TaYN2O (Pmc2_1, orthorhombic), (110) slab, 9.4 Å film | HSEsol | theoretical band-gap energy 3.52 eV; vs measured: bulk TaYN2O (alloy, Pnma): band gap = 2.1 eV (diffuse reflectance)
Pt4Ni3Sn (I4/mmm) | r2SCAN (remark: doubtful; without LO-TO splitting) | ω_max(Γ) 242 cm^-1
HfBaP2 (R-3m, rhombohedral), (11-20) slab, 5.8 Å film | mTASK | theoretical E_g^dir 0.146 eV
ZnAuHf4N2 (P-6m2, hexagonal), (11-20) slab, 8.0 Å film | r²SCAN+SOC (remark: doubtful: it includes the strain energy of another functional's geometry) | specific surface energy 1.94 J m-2